r²SCAN+U run on Li3NiF4 (I4/mmm, No. 139) finished: cell volume per atom = 9.3 A^3/atom
DFT-r2SCAN run on Mg7H12F2 (Cm, No. 8) finished: cell volume per atom = 15.3 A^3/atom
DFT-r2SCAN run on ScFeGe (P-62m, No. 189) finished: cell volume per atom = 16.4 A^3/atom
r²SCAN+rVV10 run on 6R-TaS2 (R3m), no spin finished: cell volume per atom = 19.3 A^3/atom; vs expt.: TaS2 (Fmm2): volume = 35.06 Å³/atom (diffraction)
DFT-r2SCAN run on lanthanum oxytelluride (I4/mmm, No. 139) finished: cell volume per atom = 22.5 A^3/atom; vs expt.: volume = 22.13 Å³/atom (diffraction)
DFT-r2SCAN run on Li2GeI4 (Pnma, No. 62) finished: cell volume per atom = 33.5 A^3/atom
r²SCAN+rVV10 run on WTeO5 (P21), no spin finished: cell volume per atom = 14.6 A^3/atom
r²SCAN+rVV10 run on YbPd (P213, No. 198) finished: cell volume per atom = 20.9 A^3/atom; vs expt.: YbPd (Pm-3m): volume = 20.48 Å³/atom (diffraction)
DFT-r2SCAN run on Cs8Hf4AsF21 (Pm, No. 6) finished: cell volume per atom = 21.4 A^3/atom
r²SCAN+rVV10 run on La3P2 (Immm, No. 71) finished: cell volume per atom = 31.7 A^3/atom
r²SCAN+rVV10 run on WTeBr4 (Cc, No. 9) finished: cell volume per atom = 31.6 A^3/atom
DFT-r2SCAN run on Ta2CoNiH3 (Cm, No. 8) finished: cell volume per atom = 9.3 A^3/atom
DFT-r2SCAN run on A15 Mo3Al (Pm-3n, No. 223) finished: cell volume per atom = 15.1 A^3/atom
DFT-r2SCAN run on ScBe2Ge2 (P-3m1, No. 164) finished: cell volume per atom = 15.8 A^3/atom
HSE06+D3 run on PdGeS3 (Pmma, No. 51) finished: cell volume per atom = 20.4 A^3/atom
DFT-r2SCAN run on Ni11P5 (P1, No. 1) finished: cell volume per atom = 11.2 A^3/atom